DFT results

When PuSb (Fm-3m) is measured, the formation enthalpy is -150 kJ/mol (298 K). MACE-MPA-0 (machine-learned potential) gives B1 PuSb a ΔH$_f$ of -0.7 eV per atom.

LDA gives BaAg$_2$SiTe$_3$Se (Cmm2) (remark: doubtful: it includes the strain energy of another functional's geometry) a ΔH$_f$ of -0.5 eV per atom.

MS1 gives Nb$_2$CoAl$_4$ (Cm) (spin-polarized, FM) (remark: doubtful: it includes the strain energy of another functional's geometry) a ΔH$_f$ of -0.3 eV per atom.

mBEEF gives MoCu$_3$ (P6$_3$/mmc) (remark: doubtful: it includes the strain energy of another functional's geometry) a ΔH$_f$ of 0.4 eV per atom.

Experimentally, InSe (phase not stated) has a formation enthalpy of -28 kcal/mol (298 K). RPA@r2SCAN gives InSe (P6$_3$/mmc) (initially wurtzite) a ΔH$_f$ of -0.3 eV per atom.

optB86b-vdW gives Zn$_2$TlAlCl$_4$ (Cm) (remark: doubtful: it includes the strain energy of another functional's geometry) a ΔH$_f$ of -1.0 eV per atom.

In experiments on PbO2 (tetragonal, P42/mnm), the formation enthalpy is -277.4 kJ/mol (298 K). LDA predicts that PbO2 (Fm-3m) has a ΔH$_f$ of -1.1 eV per atom.

LDA predicts that TiMo5Ge2 (P-4m2) (remark: doubtful: it includes the strain energy of another functional's geometry) has a ΔH$_f$ of -0.3 eV per atom.

PBEsol predicts that ScGa2BN4 (R3m) has a ΔH$_f$ of -0.7 eV per atom.

PET-OMat-S (machine-learned potential) gives Ir$_3$Cu$_2$ (R$\bar{3}$m) a ΔH$_f$ of 0.1 eV per atom.

PBEsol predicts that Ge5S6 (C2/m) has a ΔH$_f$ of -0.3 eV per atom.

HSE06 gives MgZrFeGe$_2$ (C2/m) a ΔH$_f$ of -0.1 eV per atom.

PBEsol gives Ag$_3$Rh$_3$Ir$_6$Al$_4$ (Cm) a ΔH$_f$ of -0.2 eV per atom.

r2SCAN+rVV10 gives W$_2$FePt$_9$ (P4/mmm) (remark: doubtful: it includes the strain energy of another functional's geometry) a ΔH$_f$ of -0.2 eV per atom.

r2SCAN gives ScAu6Zn (P4/mmm) a ΔH$_f$ of -0.3 eV per atom.

LDA gives VS2 (R-3m) (remark: doubtful: it includes the strain energy of another functional's geometry) a ΔH$_f$ of -1.2 eV per atom.

PET-OMAD-S (machine-learned potential) predicts that Na$_8$AgAuBr$_6$ (Immm) has a ΔH$_f$ of -1.2 eV per atom.

LDA predicts that NbSi$_3$C$_4$ (R3m) (remark: doubtful: it includes the strain energy of another functional's geometry) has a ΔH$_f$ of 0.0 eV per atom.

PBEsol gives Sc$_2$LiAgS$_4$ (Ima2) a ΔH$_f$ of -1.5 eV per atom.

r2SCAN predicts that Mn$_2$RuGa$_3$ (P4/mmm) has a ΔH$_f$ of -0.2 eV per atom.

SevenNet-0 (machine-learned potential) gives Zn$_3$Mn$_3$Se$_2$Te$_4$ (P3m1) a ΔH$_f$ of -0.4 eV per atom.

PBEsol gives Mn$_3$Fe$_2$Co (Cm) a ΔH$_f$ of 0.1 eV per atom.

HSE06 predicts that NbFe$_6$Ge$_4$Si$_2$ (P6/mmm) (remark: doubtful: this method may have relaxed the cell to another structure than the given one) has a ΔH$_f$ of -0.1 eV per atom.

r2SCAN gives Ba2LuGaAu2Te6 (C2/m) (remark: doubtful: it includes the strain energy of another functional's geometry) a ΔH$_f$ of -1.0 eV per atom.

LDA predicts that Ag3HfF7 (Cm) (remark: doubtful: it includes the strain energy of another functional's geometry) has a ΔH$_f$ of -2.3 eV per atom.

BEEF-vdW gives BaEr$_2$PdO$_5$ (Immm) (remark: doubtful: the cell isn't fully relaxed) a ΔH$_f$ of -2.4 eV per atom.

When Ag3PO4 (P-43n) is measured, the formation enthalpy is -1005 kJ/mol (298 K). MS0 predicts that Ag$_3$PO$_4$ (P$\bar{4}$3m) has a ΔH$_f$ of -1.1 eV per atom.

WC predicts that La$_2$CdO$_4$ (Cmce) (remark: doubtful: it includes the strain energy of another functional's geometry) has a ΔH$_f$ of -2.7 eV per atom.

PBEsol predicts that NbRe (Cmmm) has a ΔH$_f$ of -0.2 eV per atom.

In experiments on BiTe (P-3m1), the formation enthalpy is -34 kJ/mol (298 K, EMF of concentration cells). r2SCAN gives BiTe (P6$_3$/mmc) a ΔH$_f$ of 0.1 eV per atom.

SCAN+rVV10 predicts that VCo$_7$ (P$\bar{6}$m2) (remark: doubtful: it includes the strain energy of another functional's geometry) has a ΔH$_f$ of 0.0 eV per atom.

PBEsol predicts that Co$_3$Ga$_2$Al (I4/mmm) (I4/mmm ordered phase, 67% dissimilar pairs) has a ΔH$_f$ of -0.4 eV per atom.